Calculated properties

trigonal Pt2ZnGe2 (#164), 8 GPa
functional: HSE03
density of electronic states g(E) within roughly 0.2 eV on either side of the Fermi level: 0.243 states/eV per atom

paramontroseite VO2, -1% [001] uniaxial strain
functional: PBEsol
volume per atom: 10.4 Å³/atom
measured: unstrained VO2 (Pnma): volume = 11.21 Å³/atom (diffraction)

tetragonal MgAg2ZrSe4 (#82)
functional: M06-SX
calculated VBM–CBM gap: 3.01 eV

cubic Sr3NiO4 (#221)
functional: MACE-MPA-0 (machine-learned potential)
remark: not the ground state
Voigt–Reuss–Hill shear modulus: 61.73 GPa
Young's modulus E in the Hill approximation: 149.6 GPa
elastic tensor component C11: 179.9 GPa
elastic tensor component C12: 39.78 GPa
elastic tensor component C44: 56.71 GPa
VRH Poisson's ratio: 0.212

monoclinic RbZn2Cl5 (#5)
functional: PET-MAD-S 1.6 (machine-learned potential)
remark: without LO-TO splitting
highest phonon wavenumber at q = 0 (without LO–TO splitting): 346 1/cm

hexagonal HfV6P4 (#187)
functional: PBEsol
remark: without LO-TO splitting
highest phonon wavenumber at q = 0 (without LO–TO splitting): 507 1/cm

trigonal Zr2TiCrS8 (#164), using the Zr2TiTaS8 cell parameters
functional: r2SCAN+rVV10
net magnetic moment μ: 0.17 μB/atom

monoclinic Cs2NiRhS4 (#13), -3% [010] uniaxial strain
functional: PBEsol
calculated VBM–CBM gap: 0.00 eV

rhombohedral Ag2WBr6 (#148)
functional: r2SCAN+rVV10
volume per atom: 26.7 Å³/atom

NbZr3Se6Te2 (P3m1)
functional: rev-vdW-DF2
ΔE_f: -0.99 eV/atom

trigonal LaErLi2Si2 (#164), using the LaErCu2Si2 cell parameters
functional: PBEsol
average distance from each atom to its closest neighbor: 2.609 Å
⟨d⟩ from the Li site to its 3 NNs: 2.405 Å

Pt3Cu4Sn (C2/m), on the lattice of Pt3Pd4Sn
functional: optPBE-vdW
density of electronic states g(E) within roughly 0.2 eV on either side of the Fermi level: 0.348 states/eV per atom

tetragonal V4Nb4Mo (#139)
functional: MS-B86bl
density of electronic states g(E) within roughly 0.2 eV on either side of the Fermi level: 1.422 states/eV per atom

Fe2Pd5Ni3 (C2/m)
functional: r²SCAN
net magnetic moment μ: 1.02 μB/atom

cubic Fe4PtPd (#216), +2% [001] uniaxial strain
functional: PBEsol
density of electronic states g(E) within roughly 0.2 eV on either side of the Fermi level: 0.740 states/eV per atom
near-E_F spin polarization: -5.77 %
largest single-site spin moment (m_max): 2.279 μ_B
MAE (positive for easy axis): 0.106 meV/atom
K_MCA (> 0 for an easy axis): 1.379 MJ/m³
m_L (most magnetic element): 0.037 μ_B

tetragonal IrCu4Ag4 (#139)
functional: PBEsol
lowest optical phonon frequency at Γ (imaginary shown as negative): 75.23 1/cm